Simulation summary

formula	space group	case	measured	method	result
LiNbO3-type ZnSnO₃	R3c	Re on the Sn site, on 1 of 8 sublattice sites	-	r2SCAN	a-axis lattice constant 5.265 angstrom; c lattice constant 13.99 angstrom; mean distance between the dopant and its 6 nearest neighbours 2.037 angstrom; change in average atomic volume -0.388 %
Ga<sub>2</sub>SiSe	I-42d, no. 122	-	-	HSE06	a-axis lattice constant 5.696 angstrom; c lattice constant 11.52 angstrom; mass density 4.381 g/cc; mean nearest-neighbour distance 2.436 angstrom; minimum nearest-neighbour distance 2.393 angstrom
MoTe<sub>2</sub>	P-6m2, no. 187	-	MoTe2 (P63/mmc): density 7.7 g/cm³	r2SCAN+rVV10	a-axis lattice constant 3.540 angstrom; c lattice constant 22.02 angstrom; mass density 7.319 g/cc; mean nearest-neighbour distance 2.720 angstrom; mean interlayer d-spacing 7.340 angstrom
In2AlPAs2	P3m1	Zn substituting for Al (next to 1 As and 3 P), 1 in 8	-	r2SCAN	a-axis lattice constant 4.152 angstrom; c lattice constant 20.55 angstrom; mean distance between the dopant and its 4 nearest neighbours 2.478 angstrom; change in average atomic volume -0.241 %
ThCr2Si2-type SrCo<sub>2</sub>Si<sub>2</sub>	I4/mmm, no. 139	-	a = 3.974 Å (powder X-ray diffraction)	r2SCAN	a-axis lattice constant 3.904 angstrom; c lattice constant 10.86 angstrom
TaTi<sub>2</sub>SiC<sub>4</sub>	P3m1, no. 156	Ge<sub>C</sub> (next to 3 Si and 1 Ta), on 1 of 16 sublattice sites	-	r2SCAN	a-axis lattice constant 3.346 angstrom; c lattice constant 10.88 angstrom; mean distance between the dopant and its 4 nearest neighbours 2.353 angstrom; change in average atomic volume 3.776 %
Nb<sub>2</sub>O<sub>2</sub>F<sub>3</sub>	C2/c, no. 15	-	b = 5.161 Å (X-ray diffraction, on the paper's own axes)	r2SCAN	a-axis lattice constant 13.00 angstrom; lattice parameter b 5.176 angstrom; c lattice constant 5.715 angstrom
Ba<sub>2</sub>HgAs<sub>2</sub>	Cmc2<sub>1</sub>, no. 36	-	-	HSE06	a-axis lattice constant 4.605 angstrom; lattice parameter b 17.48 angstrom; c lattice constant 8.112 angstrom; mass density 6.360 g/cc; mean nearest-neighbour distance 2.964 angstrom; mean nearest-neighbour (NN) distance of arsenic for a coordination number of 2 2.853 angstrom
MnCr<sub>2</sub>GeS<sub>6</sub>	R3, no. 146	-	-	r2SCAN	a-axis lattice constant 6.129 angstrom; c lattice constant 16.57 angstrom
SrMgPdGe<sub>2</sub>	I-4m2, no. 119	Ag<sub>Pd</sub>, on 1 of 5 sublattice sites	-	r2SCAN	a-axis lattice constant 4.332 angstrom; c lattice constant 11.21 angstrom; mean distance between the dopant and its 4 nearest neighbours 2.746 angstrom; change in average atomic volume 1.124 %
Cd<sub>4</sub>Hg<sub>3</sub>S<sub>6</sub>Se	Cm, no. 8	Ga<sub>Cd</sub> (site 4 of 4), 12.5% Ga-doped	-	r2SCAN	a-axis lattice constant 18.28 angstrom; lattice parameter b 4.193 angstrom; c lattice constant 10.28 angstrom; mean distance between the dopant and its 4 nearest neighbours 2.326 angstrom; change in average atomic volume -0.429 %
NiAs-type ScTe	-	Mg<sub>Sc</sub>, 5.56% Mg-doped	-	r2SCAN	a-axis lattice constant 4.181 angstrom; c lattice constant 6.834 angstrom; mean distance between the dopant and its 6 nearest neighbours 2.946 angstrom; change in average atomic volume 0.222 %
Pt<sub>4</sub>CuSe<sub>8</sub>	R-3m, no. 166	P<sub>Se</sub> (3-fold site), on 1 of 16 sublattice sites	-	r2SCAN	a-axis lattice constant 7.404 angstrom; c lattice constant 17.84 angstrom; mean distance between the dopant and its 3 nearest neighbours 2.410 angstrom; change in average atomic volume -0.740 %
Ta<sub>2</sub>W<sub>2</sub>O<sub>11</sub>	R-3m, no. 166	Ta-site vanadium, on 1 of 4 sublattice sites	-	r2SCAN+D3(BJ)	a-axis lattice constant 5.580 angstrom; c lattice constant 25.07 angstrom; mean distance between the dopant and its 6 nearest neighbours 1.867 angstrom; change in average atomic volume -2.684 %
ordered Mg<sub>0.2</sub>Cd<sub>0.2</sub>Hg<sub>0.6</sub>Te	Cm, no. 8	P<sub>Te</sub> (next to 3 Cd and 1 Hg), on 1 of 15 sublattice sites	-	r2SCAN	a-axis lattice constant 7.962 angstrom; lattice parameter b 4.598 angstrom; c lattice constant 18.90 angstrom; mean distance between the dopant and its 4 nearest neighbours 2.503 angstrom; change in average atomic volume -2.475 %
ZrMoS<sub>2</sub>Te<sub>2</sub>	Cm, no. 8	Ta<sub>Zr</sub>, 25% Ta-doped	-	r2SCAN+D3(BJ)	a-axis lattice constant 13.22 angstrom; lattice parameter b 3.504 angstrom; c lattice constant 6.107 angstrom; mean distance between the dopant and its 3 nearest neighbours 2.439 angstrom; change in average atomic volume -1.284 %